Calculated properties

As measured, unstrained BaBiO3 (R-3) has a = 6.179, c = 15.039 Å (diffraction). As measured, unstrained BaBiO3 (orthorhombic) has a density of 7.88 g/cm³. DFT-r2SCAN gives rhombohedral BaBiO3 (R-3) (-1.6% uniaxial strain along [0001]) a lattice constant a of 6.223 Å, a lattice parameter c of 14.72 Å, a theoretical density of 7.957 g/cc, a mean nearest-neighbour (NN) spacing of 2.262 Å, a shortest O–X distance (X in the first shell) of 2.123 Å and a distance from oxygen to the furthest atom in its first coordination sphere of 2.295 Å.

HSE06+D3 gives γ-nitrogen (remark: doubtful: two programs disagree under rev-vdW-DF2) a lattice constant a of 3.981 Å and a lattice parameter c of 5.306 Å.

In the lab, Cs2KCuF6 (Fm-3m) shows a = 8.894 Å (diffraction). DFT-HSE06 predicts that Cs₂KCuF₆ (#225) has a lattice constant a of 9.026 Å, a theoretical density of 4.357 g/cc, a mean nearest-neighbour (NN) spacing of 2.234 Å, a shortest Cs–X distance (X in the first shell) of 3.211 Å and a distance from cesium to the furthest atom in its first coordination sphere of 3.211 Å.

DFT-r2SCAN gives AuAg₄ (#87) (pressurized to 10 GPa) a lattice constant a of 6.325 Å, a lattice parameter c of 4.028 Å, a theoretical density of 12.95 g/cc, a mean nearest-neighbour (NN) spacing of 2.824 Å, a shortest Ag–X distance (X in the first shell) of 2.823 Å and a distance from silver to the furthest atom in its first coordination sphere of 2.841 Å.

DFT-r2SCAN gives AgCdInSe₃ (#8) a lattice constant a of 14.29 Å, a lattice constant b of 4.289 Å, a lattice parameter c of 6.157 Å, a theoretical density of 5.577 g/cc, a mean nearest-neighbour (NN) spacing of 2.603 Å and a lattice angle β of the conventional cell of 115.5 degrees.

DFT-r2SCAN predicts that CaFe₂Si₂ (#69) has a lattice constant a of 5.443 Å, a lattice constant b of 5.447 Å, a lattice parameter c of 10.53 Å, a theoretical density of 4.423 g/cc, a mean nearest-neighbour (NN) spacing of 2.495 Å and a mean nearest-neighbour (NN) distance of iron for a coordination number of 4 of 2.371 Å.

In the lab, SbBr3 (phase not stated) at ambient pressure shows a density of 4.35 g/cm³ (298 K). rVV10 gives SbBr3 (P-1) (at 4 GPa) a lattice constant a of 6.403 Å, a lattice constant b of 6.697 Å, a lattice parameter c of 6.703 Å, a theoretical density of 5.136 g/cc, a mean nearest-neighbour (NN) spacing of 2.818 Å and a shortest Br–X distance (X in the first shell) of 2.815 Å.

DFT-HSE06 predicts that MgSe₂ (#166) (+1.2% biaxial strain parallel to (0001)) has a lattice constant a of 4.234 Å, a lattice parameter c of 14.65 Å, a theoretical density of 3.991 g/cc, a mean nearest-neighbour (NN) spacing of 2.494 Å, a shortest Se–X distance (X in the first shell) of 2.366 Å and a distance from selenium to the furthest atom in its first coordination sphere of 2.366 Å.

Experimentally, RhAsTe (pyrite-type derivative) has a density of 8.66 g/cm³ (298 K, X-ray density). DFT-r2SCAN gives RhAsTe (#198) a lattice constant a of 6.202 Å, a theoretical density of 8.503 g/cc and a mean nearest-neighbour (NN) spacing of 2.553 Å.

Experimentally, CdTe (F-43m) has a = 6.482 Å (zinc blende) and a density of 5.85 g/cm³ (300 K). DFT-r2SCAN gives zinc-blende CdTe (F-43m) a lattice constant a of 6.558 Å, a theoretical density of 5.653 g/cc, a mean nearest-neighbour (NN) spacing of 2.840 Å and a mean nearest-neighbour (NN) distance of cadmium for a coordination number of 4 of 2.840 Å.

In experiments on unstrained Ta2O5 (phase not stated), the density is 8.2 g/cm³ (given as specific gravity). DFT-PBEsol gives Ta2O5 (Cmmm) (+1% biaxial strain in the (001) plane) a lattice constant a of 3.884 Å, a lattice constant b of 13.15 Å, a lattice parameter c of 3.861 Å, a theoretical density of 7.443 g/cc, a mean nearest-neighbour (NN) spacing of 1.949 Å and a shortest Ta–X distance (X in the first shell) of 1.921 Å.

DFT-r2SCAN gives Ni₄Au (#12) a lattice constant a of 4.539 Å, a lattice constant b of 2.618 Å, a lattice parameter c of 10.43 Å, a theoretical density of 11.69 g/cc, a mean nearest-neighbour (NN) spacing of 2.470 Å and a mean nearest-neighbour (NN) distance of gold for a coordination number of 12 of 2.681 Å.

In experiments on BeO (α, P63mc) at ambient pressure, the density is 3.008 g/cm³ (99.5% BeO ceramic). DFT-r2SCAN predicts that beryllium oxide (BeO) (#223) (pressurized to 15 GPa) has a lattice constant a of 4.535 Å, a theoretical density of 2.671 g/cc, a mean nearest-neighbour (NN) spacing of 1.604 Å, a shortest O–X distance (X in the first shell) of 1.604 Å, a distance from oxygen to the furthest atom in its first coordination sphere of 1.604 Å and a volume change of -7.138 %.

DFT-HSE06 gives Pb₅SnTe₆ (#12) (+2.25% biaxial strain parallel to (100)) a lattice constant a of 7.815 Å, a lattice constant b of 14.07 Å, a lattice parameter c of 8.131 Å, a theoretical density of 7.602 g/cc, a mean nearest-neighbour (NN) spacing of 3.246 Å and a shortest Te–X distance (X in the first shell) of 3.226 Å.

DFT-r2SCAN predicts that TiNbCuAl₃ (#160) has a lattice constant a of 5.124 Å, a lattice parameter c of 11.91 Å, a theoretical density of 5.248 g/cc and a mean nearest-neighbour (NN) spacing of 2.621 Å.

DFT-HSE06 gives AuCuGa₂O₄ (#187) (pressurized to 16 GPa) a lattice constant a of 2.899 Å, a lattice parameter c of 11.68 Å, a theoretical density of 9.062 g/cc, a mean nearest-neighbour (NN) spacing of 1.907 Å, a shortest O–X distance (X in the first shell) of 1.813 Å and a distance from oxygen to the furthest atom in its first coordination sphere of 2.039 Å.